hexagonal Sn3Ge3P2N6 in P-6, no. 174
functional: revPBE
remark: doubtful: it includes the strain energy of another functional's geometry
enthalpy of mixing ΔH_mix from the P-6 end members Sn3Ge3N8 and Sn3Ge3P8: 126.1 meV atom⁻¹

orthorhombic ordered MoGe0.5Si1.5(010) in Amm2, no. 38, 9.1 Å film
functional: PBE
density of states within about 0.2 eV of the Fermi energy: 0.470 states/eV per atom

rhombohedral Li2TaNbO6 (lithium tantalum niobium oxide) in R3, no. 146
functional: GLLB-SC
calculated energy band gap: 6.05 eV

tetragonal K-Au-Sn compound KAu4Sn2 in I4/mcm, no. 140, La_K defect, 1 in 4
functional: PBE
remark: doubtful
substitutional energy: -0.67 eV

tetragonal Ti2CTe2 in I4/mmm, no. 139, isolated sheet, 2 layers
functional: rev-vdW-DF2
work function: 4.73 eV

Ga3AlAs4 in P3m1, neutral As vacancy (site 1 of 4), 32-atom cell, from the pure elements
functional: r2SCAN
formation enthalpy: 4.19 eV

orthorhombic NbWTe4 (niobium tungsten telluride) in Pmn21, no. 31
functional: PBE
remark: doubtful: it includes the strain energy of another functional's geometry
formation enthalpy: -0.20 eV/atom

rhombohedral Ni-Fe compound NiFe in R-3m, no. 166
functional: PBE
atomic volume: 11.3 Å3/atom
observed: NiFe (P4/mmm): volume = 11.49 Å³/atom (diffraction)